Computed values

crystal  space group  experiment  theory  result
orthorhombic NaClO4  Cmcm  refractive index 1.4617 (orthorhombic, at 589 nm), size of the birefringence 0.012  r2SCAN shifted to the HSE06 gap  refractive index in the long-wavelength limit 1.55; ε∞ 2.40; n(589 nm) 1.56; zero-frequency electronic birefringence Δn(0) 0.020; double refraction for 589 nm light 0.020; V-number 77
Ba2SiPo2S2  P21/m  -  r2SCAN+rVV10 shifted to the HSE06 gap  refractive index in the long-wavelength limit 2.57; ε∞ 6.62; n(589 nm) 2.88; zero-frequency electronic birefringence Δn(0) 0.256; double refraction for 589 nm light 0.512; threshold energy for direct absorption of 1 per micrometer 2.33 eV
C14H13BrN2OS  P-1  -  r2SCAN+rVV10 shifted to the HSE06 gap  refractive index in the long-wavelength limit 1.83; ε∞ 3.35; n(589 nm) 1.91; zero-frequency electronic birefringence Δn(0) 0.272; double refraction for 589 nm light 0.359; V-number 13
CuDy3S7Si  P63  -  r2SCAN shifted to the HSE06 gap  refractive index in the long-wavelength limit 2.57; ε∞ 6.60; n(589 nm) 2.71; zero-frequency electronic birefringence Δn(0) 0.071; double refraction for 589 nm light 0.094; V-number 14
FI2La  R3m  -  r2SCAN shifted to the HSE06 gap with spin–orbit coupling  refractive index in the long-wavelength limit 2.08; ε∞ 4.32; n(589 nm) 2.16; zero-frequency electronic birefringence Δn(0) 0.058; double refraction for 589 nm light 0.065; V-number 18
Sr4Cu2WMoO12  P4/m  -  r2SCAN shifted to the HSE06 gap  refractive index in the long-wavelength limit 2.18; ε∞ 4.74; n(589 nm) 2.26; zero-frequency electronic birefringence Δn(0) 0.186; double refraction for 589 nm light 0.239; V-number 19
potassium tetrachloroborate  P21/m  -  r2SCAN+rVV10 shifted to the HSE06 gap  refractive index in the long-wavelength limit 1.61; ε∞ 2.60; n(589 nm) 1.63; zero-frequency electronic birefringence Δn(0) 0.015; double refraction for 589 nm light 0.016; V-number 56
InSe  C2/m  InSe (layered, R3m): electronic permittivity 7 (along c, reflectivity)  r2SCAN+rVV10 shifted to the HSE06 gap  refractive index in the long-wavelength limit 2.79; ε∞ 7.77; n(589 nm) 3.26; zero-frequency electronic birefringence Δn(0) 0.371; double refraction for 589 nm light 0.905; threshold energy for direct absorption of 1 per micrometer 1.96 eV
CrF5MgS  P-1  -  r2SCAN+U shifted to the HSE06 gap  refractive index in the long-wavelength limit 1.80; ε∞ 3.26; n(589 nm) 1.92; zero-frequency electronic birefringence Δn(0) 0.367; double refraction for 589 nm light 0.519; threshold energy for direct absorption of 1 per micrometer 3.04 eV
HfO2  Pmn21  HfO2 (phase not stated): refractive index 2.122 (at 589 nm), electronic permittivity 4 (refractive index squared)  r2SCAN shifted to the HSE06 gap  refractive index in the long-wavelength limit 2.09; ε∞ 4.38; n(589 nm) 2.13; zero-frequency electronic birefringence Δn(0) 0.051; double refraction for 589 nm light 0.053; V-number 50
C2H2O4·2H2O  P21/c  -  r2SCAN+rVV10 shifted to the HSE06 gap  refractive index in the long-wavelength limit 1.56; ε∞ 2.42; n(589 nm) 1.57; zero-frequency electronic birefringence Δn(0) 0.092; double refraction for 589 nm light 0.096; V-number 58
YZnPO  R-3m  -  r2SCAN shifted to the HSE06 gap  refractive index in the long-wavelength limit 2.76; ε∞ 7.61; n(589 nm) 2.99; zero-frequency electronic birefringence Δn(0) 0.024; double refraction for 589 nm light 0.001; threshold energy for direct absorption of 1 per micrometer 2.70 eV